DFT results

r²SCAN gives cubic AuHfMoZr in F-43m, #216 an average DOS within approximately ±0.2 eV of the Fermi level of 0.765 states/eV per atom, a ⟨v_F⟩ of 4.176 10⁵ m/s, a Drude plasma energy ħω_p averaged over directions of 4.887 eV and an orientation-averaged ρλ product of 9.877 10⁻¹⁶ Ω m².
HSE06 predicts that orthorhombic CuNbNi6 in Cmmm, #65 has an average DOS within approximately ±0.2 eV of the Fermi level of 0.379 states/eV per atom.
BLYP predicts that Ca2PtAuN in P4/mmm has a volume per atom of 20.6 Å³ per atom.
HSE06 gives trigonal ordered In0.75Al0.25As in P3m1, #156 (biaxial ε_∥ = +0.75%, (0001) plane) (remark: without LO-TO splitting) an ω_max(Γ) of 354 cm-1.
PET-MAD-S 1.6 (machine-learned potential) predicts that orthorhombic Cd6S5Se in Pmm2, #25 has a volume per atom of 25.9 Å³ per atom.
PET-OMAD-S (machine-learned potential) gives trigonal silicon carbide in P3m1, #156 (+3% axial strain along [11-20] at fixed cross-section) (remark: without LO-TO splitting) an ω_max(Γ) of 892 cm-1. Experimentally, unstrained SiC (3-layer polytype, F-43m) has a highest zone-centre phonon of 795 cm⁻¹ (Raman).
MACE-MPA-0 (machine-learned potential) gives orthorhombic Au4EuLaPd6 in Immm, #71 a volume per atom of 19.9 Å³ per atom.
r²SCAN predicts that hexagonal AgPSr in P-6m2, #187 has an enthalpy of formation of -0.84 eV per atom.
PBEsol gives Mg2HgZnS4 in R3m a volume per atom of 22.4 Å³ per atom.
HSE06 predicts that monoclinic CdHgS4Zn2 in Cm, #8 has a minimum first-shell coordination distance d_min of Hg of 2.536 angstrom and a longest center-to-vertex distance in the Hg coordination polyhedron of 2.547 angstrom.
WC gives orthorhombic GePbSi4 in Imm2, #44 (remark: doubtful: it includes the strain energy of another functional's geometry) an enthalpy of formation of 0.23 eV per atom.
TPSS gives tetragonal Ni5PTi in P4/mmm, #123 (remark: doubtful: it includes the strain energy of another functional's geometry) an enthalpy of formation of -0.46 eV per atom.
PBEsol predicts that orthorhombic As4CSn2 in Aea2, #41 has a Debye temperature from elastic constants of 139.3 K.
r²SCAN gives InGaN2 in R3m a volume per atom of 13.5 Å³ per atom.
PET-OMat-S (machine-learned potential) gives trigonal IrLiSe2 in P-3m1, #164 an elastic stiffness constant C44 of 25.18 GPa, a Poisson's ratio from the Hill-averaged bulk and shear moduli of 0.266, a polycrystalline longitudinal sound velocity of 3.607 km/s, a speed of sound (shear waves, polycrystal) of 2.036 km/s and a Debye temperature from elastic constants of 255.3 K.
PBEsol+DMFT gives rhombohedral chromium(III) chloride in R-3c, #167 a theoretical band gap of 1.65 eV. Measurements on CrCl3 (phase not stated) find a band gap of 3.0 eV (bulk).
r2SCAN+rVV10 gives CrSnO2 in P63/mmc (-0.75% biaxial strain in the (11-20) plane) a total magnetic moment per atom of 0.74 Bohr magnetons per atom.
PBEsol gives Ba2AuIn3 in Cm (at 4 GPa) (remark: without LO-TO splitting) an ω_max(Γ) of 155 cm-1.
TM predicts that tetragonal AuCu3Zn4 in P4/mmm, #123 (remark: doubtful: it includes the strain energy of another functional's geometry) has an enthalpy of formation of -0.13 eV per atom.
PET-MAD-S 1.6 (machine-learned potential) predicts that tetragonal Cu2LaLuO2Se2 in P4mm, #99 (-0.8% uniaxial deformation along [100]) has a volume per atom of 16.9 Å³ per atom.
PET-OMat-S (machine-learned potential) predicts that monoclinic Co2GeRhY2 in C2/m, #12 has a speed of sound (shear waves, polycrystal) of 2.372 km/s and a Debye temperature from elastic constants of 310.7 K.
MS0 gives Sr3SnSe4 in Pm-3m an electron effective mass of 0.11 mₑ.
DD-RSH-CAM predicts that matlockite-type gadolinium oxychloride has a largest on-site spin moment of 6.947 μB.
HSE06 gives orthorhombic BiCdPSi in I212121, #24 a theoretical band gap of 0.35 eV.
HSE06 gives Ag2Ga2STe3 in C2 (at 1.5 GPa) a theoretical band gap of 1.47 eV.
r²SCAN gives tetragonal Al2WZn in I-4m2, #119 (at 15 GPa) a minimum optical phonon frequency ω_min at the Γ point (imaginary modes negative) of 157.7 cm-1.
r²SCAN gives tetragonal Bi4GeSnZn2 in I-4, #82 a ρ_calc of 7.251 g/cm3, a mean nearest-neighbor separation of 2.748 angstrom, an a-axis length of 6.420 angstrom, a lattice constant c of 12.87 angstrom and an average distance from the Bi site to its 4 nearest neighbors of 2.785 angstrom.
PBEsol gives W2N in R-3m (at 8 GPa) a minimum optical phonon frequency ω_min at the Γ point (imaginary modes negative) of 105.7 cm-1.
MACE-MPA-0 (machine-learned potential) predicts that orthorhombic Mo4N5Ta in Amm2, #38 has an enthalpy of formation of -0.50 eV per atom.
PET-OMat-S (machine-learned potential) gives orthorhombic CsTe3V in C2221, #20 (constrained to the CsVSe3 lattice) (remark: without LO-TO splitting) an ω_max(Γ) of 297 cm-1.
OFR2 predicts that L12 AuPd3 in Pm-3m, #221 has an average DOS within approximately ±0.2 eV of the Fermi level of 1.284 states/eV per atom.
rVV10 gives monoclinic AsCl2F in Cm, #8 (at 4.5 GPa) a longest center-to-vertex distance in the Cl coordination polyhedron of 2.273 angstrom and a dilatation ΔV/V of -18.03 %.